DFT results

Compound & Space group & Case & Theory & Remark & K$_{0}$ [GPa] & experiment \\
\hline
Ga5Sn3 & P4/mmm & - & PET-OMAD-S (machine-learned potential) & - & 53 & - \\
Bi3O4I & P4/mmm & - & DFT-PBEsol & - & 67 & - \\
GaPd$_{2}$ & I4/mcm & - & PET-MAD-S 1.6 (machine-learned potential) & - & 137 & - \\
Ba1 Ca1 O2 & P4/mmm & - & MACE-MPA-0 (machine-learned potential) & - & 81 & - \\
Ti2VMoC4 & C2/m & - & DFT-r2SCAN & - & 300 & - \\
LuFeSi & P-62m & - & PET-OMat-S (machine-learned potential) & - & 113 & - \\
indium monoselenide & P6$_{3}$mc & - & r²SCAN+D3(BJ) & - & 27 & InSe (3-layer polytype, R3m): bulk modulus 35 GPa (ultrasonic measurement) \\
Ca$_{2}$O$_{3}$Zn & P$\bar{3}$m1 & - & SevenNet-l3i5 (machine-learned potential) & - & 117 & - \\
CuIn$_{4}$Y$_{5}$ & P4/mmm & - & PET-OMat-S (machine-learned potential) & - & 58 & - \\
GaIr$_{7}$ & Fm$\bar{3}$m & - & GFN1-xTB (tight binding) & - & 193 & - \\
Mo$_{6}$Ta$_{2}$Ti & P$\bar{3}$1m & - & SevenNet-0 (machine-learned potential) & - & 226 & - \\
Cr$_{2}$V$_{2}$W & R$\bar{3}$m & - & DFT-r2SCAN & - & 247 & - \\
Co$_{2}$IrPt$_{2}$ & P4/n & - & MACE-MPA-0 (machine-learned potential) & - & 257 & - \\
Ca2CrRh3 & R-3m & - & SevenNet-0 (machine-learned potential) & - & 109 & - \\
CoPd$_{2}$Ti & P4/mmm & - & MACE-MPA-0 (machine-learned potential) & - & 186 & - \\
TiPt2Al5 & I4/mmm & - & DFT-r2SCAN & - & 137 & - \\
TaCrAl6 & P4/mmm & - & DFT-r2SCAN & doubtful & 122 & - \\
chromium(II) sulfide & P6$_{3}$/mmc & - & DFT-PBEsol & not the ground state & 92 & - \\
Heusler Co$_{2}$SnV & - & - & HSE12s & doubtful: the cell isn't fully relaxed & 112 & - \\
Au$_{2}$In$_{3}$Zn & Pn$\bar{3}$m & in the Au$_{2}$Al$_{3}$Zn lattice & DFT-HSE06 & - & 208 & - \\
KO$_{2}$Ta & P6$_{3}$/mmc & - & DFT-PBEsol & - & 160 & - \\
BiLi$_{3}$S$_{4}$ & I4/mmm & - & PET-MAD-S 1.6 (machine-learned potential) & - & 46 & - \\
BaAu2 & Cmmm & - & DFT-PBEsol & - & 53 & - \\
Al$_{2}$FeHf$_{2}$Ir$_{2}$Ni & P$\bar{4}$m2 & - & DFT-r2SCAN & - & 195 & - \\